First-principles data

Sn$_{3}$Ge$_{5}$Se$_{7}$Te in Pm, No. 6 | LDA (remark: without LO-TO splitting) | highest zone-center phonon: 211 cm-1
zinc-blende GaAs in F-43m, +3% shear strain between [110] and [001] | PBE+D3 (remark: without LO-TO splitting) | highest zone-center phonon: 267 cm-1 [lab value: unstrained GaAs (F-43m): highest zone-centre phonon 269 cm⁻¹ (far-infrared ellipsometry)]
copper indium selenide in P3m1, No. 156, (0001) plane strained biaxially by +1% | PET-MAD-S 1.6 (machine-learned potential) (remark: without LO-TO splitting) | highest zone-center phonon: 233 cm-1 [lab value: unstrained CuInSe2 (I-42d): highest zone-centre phonon 212 cm⁻¹ (unpolarised far-infrared reflectivity)]
zinc metasilicate in R32, No. 155 | WC (remark: without LO-TO splitting) | highest zone-center phonon: 803 cm-1
Nb$_{6}$TlIn in Pm-3, No. 200 | PET-OMat-S (machine-learned potential) (remark: without LO-TO splitting) | highest zone-center phonon: 184 cm-1
Nb$_{5}$C$_{2}$N$_{3}$ in Immm, No. 71 | PET-OMAD-S (machine-learned potential) (remark: without LO-TO splitting) | highest zone-center phonon: 666 cm-1
zinc-blende ZnS in F-43m, at 3 GPa | PBE (remark: without LO-TO splitting) | highest zone-center phonon: 281 cm-1 [lab value: ZnS (F-43m) at ambient pressure: highest zone-centre phonon 277.5 cm⁻¹ (16 K, Raman scattering)]
Sn2SSe in R-3m, -3% biaxial strain in the (10-10) plane, other dimensions held | PBE (remark: without LO-TO splitting) | highest zone-center phonon: 191 cm-1
zinc-blende gallium mononitride in F-43m, No. 216, pressure: 6 GPa | PBEsol (remark: without LO-TO splitting) | highest zone-center phonon: 558 cm-1 [lab value: GaN (F-43m) at ambient pressure: highest zone-centre phonon 552 cm⁻¹]
ordered Ge$_{0.5}$Sn$_{0.5}$O$_{2}$ in Cmmm, No. 65 | PBEsol (remark: without LO-TO splitting) | highest zone-center phonon: 774 cm-1
TiSnO4 in Cmmm, on the lattice of GeSnO4 | SevenNet-0+D3(BJ) (machine-learned potential) (remark: without LO-TO splitting) | highest zone-center phonon: 810 cm-1
chalcopyrite CGSe, (001) plane strained biaxially by +0.5% | MACE-MPA-0+D3(BJ) (machine-learned potential) (remark: without LO-TO splitting) | highest zone-center phonon: 238 cm-1 [lab value: unstrained CuGaSe2 (chalcopyrite, I-42d): highest zone-centre phonon 273 cm⁻¹ (single crystal, E mode, Raman)]
MgHg3S2Se2 in Amm2 | SevenNet-0 (machine-learned potential) (remark: without LO-TO splitting) | highest zone-center phonon: 279 cm-1
stannite Ag$_{2}$ZnSnTe$_{4}$ | PBE (remark: without LO-TO splitting) | highest zone-center phonon: 201 cm-1
GaAlAs2 in P3m1 | PET-OMat-S (machine-learned potential) (remark: without LO-TO splitting) | highest zone-center phonon: 346 cm-1
CoPd$_{2}$Ni in Cm, No. 8 | SevenNet-l3i5 (machine-learned potential) (remark: without LO-TO splitting) | highest zone-center phonon: 265 cm-1
VFe3N in Pm-3m | MACE-MPA-0 (machine-learned potential) (remark: without LO-TO splitting) | highest zone-center phonon: 525 cm-1
ordered AlSe$_{0.5}$S$_{0.5}$, ultrathin sheet, in-plane ε$_{xx}$ = ε$_{yy}$ = +3% | revPBE (remark: without LO-TO splitting) | highest zone-center phonon: 445 cm-1
PbZnTe2 in R-3m | PBEsol (remark: without LO-TO splitting) | highest zone-center phonon: 119 cm-1
SrCaSn2O6 in P4/mmm | SevenNet-0 (machine-learned potential) (remark: without LO-TO splitting) | highest zone-center phonon: 746 cm-1
ordered In$_{0.5}$Ga$_{0.5}$N in P-4m2, No. 115 | PET-OMat-S (machine-learned potential) (remark: without LO-TO splitting) | highest zone-center phonon: 589 cm-1
ordered FeGa$_{0.5}$Al$_{0.5}$ in P4/mmm, No. 123 | MACE-MPA-0 (machine-learned potential) (remark: without LO-TO splitting) | highest zone-center phonon: 294 cm-1
FeCo$_{2}$NiB$_{4}$ in Amm2, No. 38 | PET-OMat-S (machine-learned potential) (remark: without LO-TO splitting) | highest zone-center phonon: 714 cm-1
ordered Sn$_{0.2}$Si$_{0.8}$C in P3m1, No. 156 | PET-OMAD-S (machine-learned potential) (remark: without LO-TO splitting) | highest zone-center phonon: 897 cm-1
hexagonal lanthanum sesquioxide | MACE-MPA-0 (machine-learned potential) (remark: without LO-TO splitting) | highest zone-center phonon: 408 cm-1 [lab value: highest zone-centre phonon 408 cm⁻¹ (single crystal, Raman spectroscopy)]
CuPt-ordered In$_{0.5}$Ga$_{0.5}$Sb in R3m, No. 160, (0001) in-plane biaxial strain of +2%, no out-of-plane cell relaxation | PET-OMat-S (machine-learned potential) (remark: without LO-TO splitting) | highest zone-center phonon: 184 cm-1
hafnium diboride in P6/mmm, No. 191, at the lattice parameters of AlB$_{2}$ | LDA (remark: without LO-TO splitting) | highest zone-center phonon: 995 cm-1
Al2PSb in P-4m2, -2.4% uniaxial strain along [100] | PBE+D3 (remark: without LO-TO splitting) | highest zone-center phonon: 395 cm-1
Pb$_{2}$HfTiO$_{6}$ in I4mm, No. 107, pressure: 7.5 GPa | PBEsol (remark: without LO-TO splitting) | highest zone-center phonon: 859 cm-1
In4P2AsSb in R3m | PBEsol+D3(BJ) (remark: without LO-TO splitting) | highest zone-center phonon: 324 cm-1
α-aluminum(III) oxide, (0001) plane strained biaxially by -2.4% | PBE (remark: without LO-TO splitting) | highest zone-center phonon: 755 cm-1 [lab value: unstrained Al2O3 (corundum, R-3c): highest zone-centre phonon 751 cm⁻¹ (ceramic, Raman backscattering)]
yttrium trichloride, ultrathin sheet, in-plane ε$_{xx}$ = ε$_{yy}$ = +0.75% | PET-OMAD-S (machine-learned potential) (remark: without LO-TO splitting) | highest zone-center phonon: 296 cm-1